DFT results

Formula & Space group & System & Theory & Remark & Magnetization M [Bohr magnetons per atom] & measured \\
\hline
Co1 Cu3 Pt2 & Pmmm, no. 47 & +0.5% biaxial strain in the (001) plane & r²SCAN-L & - & 0.4 & - \\
Co1 F6 Ge2 & P$\bar{1}$, no. 2 & on the lattice of CrGe2F6 & r²SCAN+rVV10 & - & 0.3 & - \\
VMn2GaO6 & R3 & +1.6% biaxial strain in the (0001) plane, other dimensions held & DFT-HSE06 & - & 1.0 & - \\
CrPt3 & Pmmn & - & DFT (LDA) & not the ground state & 0.5 & CrPt3 (Cu3Au type, Pm-3m): saturation moment per atom 0.545 μB (0 K, ordered state) \\
Mn1 Pt3 Se8 & C2/m, no. 12 & - & rev-vdW-DF2 & - & 0.2 & - \\
Fe1 Rh2 S4 & P$\bar{1}$, no. 2 & -1% uniaxial strain along [001] & DFT-HSE06 & - & 0.0 & - \\
S2 V1 & R3m, no. 160 & at 0.5 GPa & r²SCAN+D3(BJ) & - & 0.3 & - \\
ErFeGa5 & P4/mmm & - & DFT-HSE06 & - & 0.6 & - \\
Co6 Ge1 V1 & P4/mmm, no. 123 & - & optB86b-vdW+SOC & - & 0.5 & - \\
Cl6 K1 Na1 U1 & Cm, no. 8 & - & DFT-PBEsol & - & 0.2 & - \\
C2 La1 Mn1 & P4$_1$, no. 76 & - & DFT-PBEsol & - & 0.5 & - \\
Ni1 O2 Rb3 & P4$_2$/mnm, no. 136 & spins ferromagnetic & SCAN & - & 0.2 & - \\
Ce2 Cu1 Mg4 Pt1 & Amm2, no. 38 & +3.38% shear strain between [100] and [010] & AM05 & - & 0.2 & - \\
Er1 Ir1 Si3 & I4mm, no. 107 & -0.8% uniaxial strain along [001] & DFT-PBEsol & - & 0.5 & - \\
Hg1 Mn3 Se3 Te1 & P3m1, no. 156 & - & DFT-PBEsol & not the ground state & 1.9 & - \\
As2 Mn1 O6 & P$\bar{3}$1m, no. 162 & on the lattice of MnSb2O6 & DFT-r2SCAN & - & 0.6 & - \\
Co2 Pt1 W1 & I4/mmm, no. 139 & at 5 GPa & DFT-PBEsol & - & 0.0 & - \\
Bi1 Fe1 O6 Sn1 Sr1 & R3, no. 146 & - & DFT-r2SCAN & not the ground state & 0.5 & - \\
O & P42/mnm & at 4.5 GPa & HSE06+D3 & - & 1.0 & - \\
Co1 Cu2 O2 Se2 Sr2 & I4/mmm, no. 139 & - & DFT-HSE06 & - & 0.3 & - \\
Al1 B2 Fe2 & Cmmm, no. 65 & - & TASK & - & 0.6 & saturation moment per atom 0.5 μB (orthorhombic AlFe2B2 type, powder, SQUID magnetometry) \\
Al3 Co6 Hf2 Mo1 & P4/mmm, no. 123 & - & DFT-r2SCAN & doubtful & 0.5 & - \\
La4Zr3TiBi2Sb2 & C2 & - & DFT-r2SCAN & doubtful & 0.4 & - \\
F6 Fe1 Nb1 & Fm$\bar{3}$m, no. 225 & at 4.5 GPa & DFT-PBEsol & - & 0.4 & - \\
Ga1 Gd1 Pd1 & P$\bar{6}$2m, no. 189 & - & DFT-r2SCAN & - & 2.5 & - \\
Fe1 Ir1 O4 & I4$_1$md, no. 109 & - & DFT-HSE06 & - & 0.0 & - \\
Mg4CoCu3 & P4/mmm & - & DFT (LDA) & - & 0.1 & - \\
Co2 Cr1 Sn1 & Fm$\bar{3}$m, no. 225 & - & DFT-PBEsol & - & 1.0 & - \\
Al4 Co1 Ni2 Ta1 & P4/mmm, no. 123 & - & DFT-HSE06 & - & 0.2 & - \\
Mn5Ga2Al & I4/mmm & - & DFT-r2SCAN & not the ground state; doubtful: it relaxed to a cell whose proportions differ from the given one's by over 8% & 2.0 & - \\
Cr3GaHfSe8 & R3m & spins up-up-down & DFT (LDA) & - & 0.2 & - \\
Co4 In3 Li1 & P4/mmm, no. 123 & - & DFT-PBEsol & - & 0.2 & - \\